First-principles data

| Crystal | Space group | System | Theory | Remark | Result | measured |
|---|---|---|---|---|---|---|
| TiAg | Pm-3m | - | DFT (PBEsol) | doubtful | net magnetization 0.49 μB/atom | - |
| PdAgZnGa | F4̄3m, #216 | - | DFT (PBEsol) | - | elastic stiffness c44 62.18 GPa; isotropic Poisson ratio (VRH) 0.403 | - |
| Hf₂Ir₂Co₂ZnIn | P4̄m2, #115 | - | MS0 | - | 589 nm reflectivity 42.35 %; RI at 589 nm 4.197; k (589 nm) 1.454; RI at 193 nm 1.778; k (193 nm) 2.202 | - |
| Zn₄O₃S | I4̄2m, #121 | +0.8% uniaxial deformation along [110] | HSE06 hybrid DFT | - | electron effective mass 0.21 m_e | - |
| CoAs | P63/mmc | - | LDA (VWN) | - | electronic density of states near the Fermi level (within about 0.2 eV) 0.634 states/eV per atom; mean carrier speed at the Fermi energy 4.810 10⁵ m/s | - |
| HfAlGe | Cmcm, #63 | ε_biax = -0.75% in the (001) plane | r2SCAN meta-GGA | - | computed energy band gap 0.00 eV | - |
| PdCo₂PtIn₂ | P3m1, #156 | - | PBEsol+SOC | doubtful: the cells may differ in a second way, such as a distortion that only some of them made, so their differences needn't come from the stated change | net magnetization 0.44 μB/atom | - |
| Fe2Rh5Cu | I4/mmm | - | PBEsol+DMFT | - | maximum long-time d-shell magnetic moment in the paramagnetic phase 2.404 μB; largest instantaneous d-electron local moment 2.721 μB | - |
| Ag₃Rh₃Ir₆Al₄ | Cm, #8 | - | DFT (PBEsol) | - | lowest zone-center optical phonon frequency (negative if imaginary) 68.68 cm^-1 | - |
| LuSbO₄ | I4₁/amd, #141 | - | vdW-DF-C09 | doubtful: it includes the strain energy of another functional's geometry | enthalpy of formation -2.21 eV per atom | - |
| stannite Cu₂CdGeTe₄ | - | - | GAM | - | computed energy band gap 0.00 eV | - |
| ordered Mg₀.₅Zn₀.₅Ga₂O₄ | Amm2, #38 | fixed MgZnAl₄O₈ cell | r2SCAN meta-GGA | - | median of the energy distribution of optical transitions 11.77 eV | - |
| FeNiMn₂O₆ | R3, #146 | fixed FeNiTi₂O₆ cell | LDA+U | - | net magnetization 1.21 μB/atom | - |
| Pt₂Si | I4/mmm, #139 | - | r2SCAN meta-GGA | - | volume per atom 15.5 A^3/atom | volume = 15.49 Å³/atom (diffraction) |
| ScBiO₃ | Cc, #9 | - | HSE06+BSE | - | index of refraction at 589 nm (excitons included) 2.553 | - |
| Na₂PtF₆ | P3̄m1, #164 | - | HSE06@PBE | - | computed energy band gap 4.52 eV | - |